crystal, symmetry, system, experiment, method, remark, result
Zn2PbSn, "Pm, No. 6", under biaxial strain of -2% in the (001) plane, -, optB86b-vdW, -, "density of states within about 0.2 eV of the Fermi level 0.406 states/eV per atom; mean Fermi velocity 11.09 10⁵ m/s; energy relative to the unstrained cell 4.937 meV/atom; mean in-plane stress, positive in tension -1.669 GPa"
CsPb2Cl5, "I4/mcm, No. 140", -, "optical gap 4.27 eV (tetragonal layered, optical absorption)", LDA, -, calculated band gap 3.60 eV
Zn2HgS2Se, "P3m1, No. 156", -, -, MACE-MPA-0 (machine-learned potential), -, volume 23.4 Å³/atom
Y2Ga3N5, I4/mmm, -, -, PBEsol, doubtful, hole mass (harmonic mean over directions) 0.406 m_e